Simulation summary

compound & symmetry & system & functional & remark & result & observed \\
\hline
Li2SrSnS4 & I-42m, #121 & pressure: 3 GPa & r²SCAN & without LO-TO splitting & highest phonon wavenumber at q = 0 (without LO–TO splitting) 399 1/cm & - \\
manganese tungstate (MnWO4) & Cmmm, #65 & ferromagnetic configuration & r²SCAN & - & N(E) within ~0.4 eV of E_F 0.242 states/eV per atom; spin polarisation in the vicinity of the Fermi level 55.61 %; maximum local spin moment 3.587 μ_B & MnWO4 (P2/c): ordered moment 4.6 μB (for Mn, at a low temperature, by neutron powder diffraction, on a polycrystal) \\
Cs2PbSnI6 & P4/mmm, #123 & - & PET-MAD-S 1.6 (machine-learned potential) & without LO-TO splitting & highest phonon wavenumber at q = 0 (without LO–TO splitting) 120 1/cm & - \\
In2BN3 & Cmc2_1, #36 & - & PET-OMat-S+D3(BJ) (machine-learned potential) & - & arithmetic mean of the Voigt and Reuss shear moduli 92.39 GPa; E_VRH 236.6 GPa; isotropic Poisson ratio (VRH) 0.280; polycrystalline longitudinal sound velocity 6.656 km/s; speed of sound (shear waves, polycrystal) 3.677 km/s; θ_D^el 541.4 K & - \\
Pb2Bi2Te5 & P-3m1, #164 & - & rVV10 & without LO-TO splitting & highest phonon wavenumber at q = 0 (without LO–TO splitting) 129 1/cm & - \\
KBa2V3O9 & P-3m1 & - & PBE+U & - & mean atomic volume 12.4 Å3/atom & - \\
ordered Ba0.5Sr0.5HfO3 & P4/mmm, #123 & pressure: 12 GPa & PBE & - & mean atomic volume 13.5 Å3/atom & - \\
Ti3C2Cr & P63/mmc & - & WC & - & N(E) within ~0.4 eV of E_F 0.531 states/eV per atom; spin polarisation in the vicinity of the Fermi level 6.08 %; maximum local spin moment 2.471 μ_B & - \\
ordered Ge0.5Si0.5O2 & P2_1/c, #14 & biaxial ε_∥ = +1.2%, (010) plane & PET-MAD-S 1.6 (machine-learned potential) & - & mean atomic volume 8.6 Å3/atom & - \\
ordered ScGa0.5Al0.5O3 & R3, #146 & - & PBEsol & - & average electron effective mass 0.70 m_e & - \\
BaIn2Si2O8 & P-3, #147 & - & PBE & doubtful: it includes the strain energy of another functional's geometry & formation energy from the elements -2.35 eV per atom & - \\
WIn2B2 & Imm2, #44 & under +3.38% shear between [100] and [010] & rSCAN & - & calculated energy band gap 0.00 eV & - \\
Hg2CrO4 & C2/c, #15 & constrained to the Hg2MoO4 lattice & r²SCAN+rVV10 & - & average electron effective mass 0.64 m_e & - \\
ordered Co2Hf0.5Zr0.5Si2 & Cmmm, #65 & biaxial ε_∥ = -1.5%, (001) plane & PBEsol & - & elastic strain energy 8.281 meV atom⁻¹; mean in-plane stress (negative in compression) -6.806 GPa & - \\
SnSi2 & Imma & +1.5% shear strain between [100] and [001] & GFN1-xTB (tight binding) & - & elastic strain energy 0.734 meV atom⁻¹; shear stress τ 0.631 GPa & - \\
Ti8Mo4CN3 & P-3m1, #164 & pressure: 16 GPa & r²SCAN+SOC & - & N(E) within ~0.4 eV of E_F 0.767 states/eV per atom & - \\
TmNiAs & F-43m & - & PET-OMat-S (machine-learned potential) & without LO-TO splitting & highest phonon wavenumber at q = 0 (without LO–TO splitting) 190 1/cm & - \\
ordered In0.2Ga0.8P0.8Sb0.2 & R3m, #160 & [0001] axis strained uniaxially by +1% & PBEsol & - & average transverse strain -0.198 % & - \\
Ge2BiSbTe5 & Cm, #8 & biaxial ε_∥ = -1.5%, (001) plane & r²SCAN & - & lattice parameter a 13.47 Å; unit-cell edge length b 6.037 Å; length of lattice vector c 9.585 Å; density ρ 6.410 g/cc; average nearest-neighbor distance 2.807 Å; distance from germanium to the closest atom in its first coordination shell 2.728 Å & - \\
YTaO4 & P4/nbm & - & SevenNet-l3i5 (machine-learned potential) & - & formation energy from the elements -3.23 eV per atom & YTaO4 (M' monoclinic, P2/c): formation enthalpy -3.571 eV/atom (powder, 298 K, oxide melt solution calorimetry with literature oxide enthalpies) \\
ZrNbCN & P4/mmm, #123 & biaxial ε_∥ = +2.4%, (001) plane & PBEsol & without LO-TO splitting & highest phonon wavenumber at q = 0 (without LO–TO splitting) 630 1/cm & - \\
Co7FeNi8 & Fmmm & - & r²SCAN+rVV10 & - & calculated energy band gap 0.00 eV & - \\
sodium peroxide (NaO) & P6_3/mmc, #194 & - & r²SCAN & doubtful & N(E) within ~0.4 eV of E_F 1.737 states/eV per atom & - \\
Zr4NbN5 & R-3m, #166 & - & rev-vdW-DF2 & - & formation energy from the elements -1.84 eV per atom & - \\
CaCu2O2 & I4_1/amd, #141 & pressure: 20 GPa & PBE & - & lattice parameter a 4.865 Å; length of lattice vector c 9.565 Å; density ρ 5.844 g/cc; average nearest-neighbor distance 1.914 Å; distance from copper to the closest atom in its first coordination shell 1.842 Å; maximum first-shell bond length around copper 1.842 Å & - \\
BaSrZrSnO6 & F-43m, #216 & biaxial ε_∥ = +2.4%, (001) plane & SevenNet-l3i5+D3(BJ) (machine-learned potential) & - & mean atomic volume 14.9 Å3/atom & - \\
tin disulfide (SnS2) & I-42d, #122 & - & PBEsol & without LO-TO splitting & highest phonon wavenumber at q = 0 (without LO–TO splitting) 348 1/cm & SnS2 (P-3m1): highest zone-centre phonon 339 cm⁻¹ (single crystal, room-temperature far-infrared reflectivity) \\
GaAlN2 & P3m1 & - & PBE0 & - & calculated energy band gap 4.72 eV & - \\
SnTi3CGe3 & Cm, #8 & - & r²SCAN & - & mean atomic volume 16.7 Å3/atom & - \\
NiCo2CuAl2 & P-4m2 & - & AM05 & - & total magnetic moment per atom 0.21 μ_B/atom & - \\
Pb2MgSe2Te & Immm, #71 & - & PBE & - & calculated energy band gap 0.29 eV & - \\
BaHfSi3O9 & P-6c2, #188 & - & PBEsol & - & calculated smallest direct gap 4.960 eV & - \\